Computed values

C₄MoW₄ (space group #87) was studied in PET-MAD-S 1.6 (machine-learned potential) (remark: without LO-TO splitting), where its highest optical phonon frequency at Γ equals 692 cm-1. Nb4TaC2N3 (space group P-6m2) was studied in MACE-MPA-0 (machine-learned potential), where its min. optical phonon freq. at Γ (imag. as negative) equals 65.27 cm-1. Within MACE-MPA-0 (machine-learned potential), Br₂Li₄NNa (space group #166) is found to have a bulk elastic modulus of 36 GPa. Cd₄S₃SeTe₂Zn₂ (space group #5) was studied in hybrid DFT (HSE06), where its calculated band gap equals 1.41 eV. AlCuGa (space group #107) was studied in TPSS, where its atomic volume equals 14.5 Å3/atom. Within PET-OMAD-S (machine-learned potential), ordered HgSe₀.₅Te₀.₅ (space group #156) is found to have a min. optical phonon freq. at Γ (imag. as negative) of 12.42 cm-1. AgAl (space group #38) was studied in hybrid DFT (HSE06), where its calculated band gap equals 0.00 eV. Within BEEF-vdW, Hg₄Pb₂S₃Se₃ (space group #1) (remark: doubtful: it relaxed to a cell whose proportions differ from the given one's by over 8%) is found to have a calculated band gap of 1.25 eV. Within WC, Au3Sn4 (space group C2/m) is found to have an E_f of -0.12 eV per atom. MgO₆SnY₂ (space group #148) was studied in DFT-PBEsol, where its static ε_r equals 15.1. epsilon-Ag3Sn (space group Pmmn) (+2% biaxial strain in the (001) plane, other dimensions held) was studied in DFT-PBEsol (remark: without LO-TO splitting), where its highest optical phonon frequency at Γ equals 143 cm-1. AlGa₂Pd₄Sc (space group #123) was studied in MACE-MPA-0 (machine-learned potential) (remark: doubtful: it relaxed to a cell whose proportions differ from the given one's by over 8%), where its Voigt–Reuss–Hill shear modulus equals 32.69 GPa, its E_VRH equals 90.43 GPa, its elastic tensor component C11 equals 185.5 GPa, its elastic tensor component C12 equals 82.62 GPa, its elastic tensor component C13 equals 121.1 GPa and its elastic tensor component C33 equals 140.8 GPa. ordered Mg₀.₅Zn₀.₅Te (space group #115) (uniaxial [001] strain of +2.4%) was studied in DFT (r2SCAN), where its lattice parameter a equals 4.392 Å, its c lattice constant equals 6.489 Å, its density ρ equals 4.575 g cm⁻³, its ⟨d_NN⟩ equals 2.703 Å, its minimum distance from Te to its nearest neighbors equals 2.675 Å and its longest center-to-vertex distance in the Te coordination polyhedron equals 2.788 Å. B19 AuTi was studied in PBEsol+DMFT, where its maximum long-time d-shell magnetic moment in the paramagnetic phase equals 0.574 μ_B, its maximum short-time (τ = 0) d-shell moment equals 1.743 μ_B and its m*/m_band equals 1.619. ordered Hf₀.₅Zr₁.₅Ag (space group #99) was studied in DFT (r2SCAN), where its E_f equals -0.11 eV per atom. Within PBEsol+SOC, ZrCu2Zn (space group Fm-3m) (remark: without LO-TO splitting) is found to have a highest optical phonon frequency at Γ of 225 cm-1. Within DFT-PBEsol, Ag₂BiCu₂Sb (space group #115) is found to have an average DOS within approximately ±0.4 eV of the Fermi level of 0.357 states/eV per atom, a maximum phonon frequency at Γ (simulation cell) of 188.2 cm-1 and an energy relative to the composition-weighted average of AgCuSb and AgCuBi in their F4̄3m forms of 0.177 meV per atom. ZnSiSb2 (space group I-42d) was studied in DFT-PBEsol, where its bulk elastic modulus equals 57 GPa. Within DFT (r2SCAN), GeO₆Sc₂Zn (space group #146) is found to have an atomic volume of 10.8 Å3/atom. Ga4Pb (space group I4/m) was studied in optB88-vdW (remark: doubtful), where its average DOS within approximately ±0.2 eV of the Fermi level equals 0.447 states/eV per atom. ScAgZnAl (space group F-43m) (+1% biaxial strain in the (001) plane) was studied in DFT (r2SCAN), where its min. optical phonon freq. at Γ (imag. as negative) equals 119.5 cm-1. Within r2SCAN+rVV10, SrCaSb4 (space group P-1) (-1% biaxial strain in the (001) plane) is found to have an atomic volume of 30.0 Å3/atom. Li4BaSb2 (space group R-3m) was studied in DFT-PBEsol, where its Debye temperature Θ_D from the average sound velocity equals 280.1 K. AuBi₂Ga (space group #160) was studied in hybrid DFT (HSE06), where its atomic volume equals 32.2 Å3/atom. Within DFT-PBEsol, K₄Li₂Na₂Se₃Te (space group #42) is found to have a transverse sound velocity v_t of the polycrystalline aggregate of 2.031 km/s and a Debye temperature Θ_D from the average sound velocity of 222.4 K. Mg2PbSiP4 (space group I-4) was studied in DFT-PBEsol, where its orientationally averaged effective hole mass (harmonic average) equals 0.297 m_e, its Voigt–Reuss–Hill shear modulus equals 26.51 GPa, its E_VRH equals 69.73 GPa, its elastic tensor component C11 equals 90.67 GPa and its elastic tensor component C12 equals 49.14 GPa. Within DFT-PBEsol, Al₂InP₂Sb (space group #156) ((0001) biaxial strain, ε = +1.2%) is found to have an average DOS within approximately ±0.2 eV of the Fermi level of 0.129 states/eV per atom, an elastic strain energy of 2.257 meV per atom and an avg. in-plane stress (+ = tension) of 1.293 GPa. Within TM, HfInN₂ (space group #123) is found to have an average DOS within approximately ±0.4 eV of the Fermi level of 0.279 states/eV per atom and an energy relative to the composition-weighted average of HfN and InN in their Fm3̄m forms of 198.2 meV per atom. Within MS2, BrCoO₆Sr (space group #149) (remark: doubtful) is found to have an orientationally averaged effective hole mass (harmonic average) of 6.553 m_e. 8H-SZn (space group #186) ((101̄0) biaxial strain, ε = -3.6%) was studied in r2SCAN+D3(BJ), where its atomic volume equals 18.5 Å3/atom. As measured, unstrained SZn (8-layer polytype, P63mc) has a volume of 19.71 Å³/atom (diffraction). Within hybrid DFT (HSE06), BiGaO₃ (space group #8) ((001) biaxial strain, ε = +2%) is found to have a calculated band gap of 3.64 eV. CsO₆TaTe (space group #149) was studied in hybrid DFT (HSE06), where its calculated band gap equals 3.80 eV.